{"formula": "tantalum digermanide", "sg": "Pnma, no. 62", "case": "+1.5% [100] uniaxial strain", "xc": "DFT (PBEsol)", "mean atomic volume [Å³ per atom]": 16.7, "expt.": "unstrained TaGe2 (P6222): volume = 15.79 Å³/atom (diffraction)"}
{"formula": "Ca4Au2O", "sg": "P2_1/m, no. 11", "xc": "DFT (PBEsol)", "mean atomic volume [Å³ per atom]": 25.4}
{"formula": "MnPtNiGa", "sg": "F-43m, no. 216", "case": "pressure: 4 GPa", "xc": "MACE-MPA-0 (machine-learned potential)", "mean atomic volume [Å³ per atom]": 13.5}
{"formula": "Ni2AgSn6", "sg": "C2/m", "case": "-0.75% biaxial strain in the (001) plane", "xc": "PET-MAD-S 1.6 (machine-learned potential)", "mean atomic volume [Å³ per atom]": 21.4}